TaSn₂SSe₅ [Cm], two-dimensional crystal, 1 layer | HSE06+D3(BJ) | density of states within about 0.2 eV of the Fermi level: 0.148 states/eV per atom
Mg₂Y₃ [P4/mmm], neutral yttrium self-interstitial (Yᵢ), 40-atom cell, Y-rich | HSE06 (remark: doubtful: it includes the strain energy of another functional's geometry) | defect formation energy: 2.59 eV
CaCo₂Ga₃ [Cmcm], cadmium replacing gallium (CdGa) (9-fold site), 1 in 12 | SG4 | density of states within about 0.4 eV of the Fermi level: 0.737 states/eV per atom
MoTe₂ [P-6m2], two-dimensional crystal, 1 layer | HSE06 | calculated smallest direct gap: 1.479 eV | hole mass (harmonic mean over directions): 0.559 m_e [lab value: bulk MoTe2 (P63/mmc): smallest direct gap 1.03 eV (room-temperature photoluminescence)]
Hf₃Si [I4/mmm], (100) surface plane, 6.2 Å film | LDA (remark: doubtful: it includes the strain energy of another functional's geometry) | surface energy: 2.12 J/m²
Hg₃Zn₃S₄Te₂ [Cm] | PET-OMat-S (machine-learned potential) | elastic Debye temperature: 195.2 K
PtAg₂Cu₄ [R3m] | r²SCAN | density of states within about 0.2 eV of the Fermi level: 0.308 states/eV per atom
PrGeSi [Imma] | PBEsol+U+SOC | density of states within about 0.2 eV of the Fermi level: 0.388 states/eV per atom | largest spin moment on one atom: 1.886 μB | largest orbital moment on one atom, in size: 0.846 μB